Formula & Symmetry & Case & Theory & Result & observed \\
\hline
InZnScO4 & R3m & -0.8% uniaxial strain along [11-20] & GGA-PBEsol & c-axis lattice parameter 26.42 Å; D_calc 5.483 g/cc; average nearest-neighbor distance ⟨d_NN⟩ 2.023 Å; shortest In–neighbor distance in the first coordination shell 2.199 Å; first-shell In bond distance (max.) 2.240 Å; mean transverse strain ε_trans 0.298 % & - \\
MnP-type iron monophosphide & - & +4.5% biaxial strain in the (001) plane & GGA-PBEsol & average volume per atom 12 Å^3/atom & unstrained FeP (Pnma): volume 11.80 Å³/atom (diffraction) \\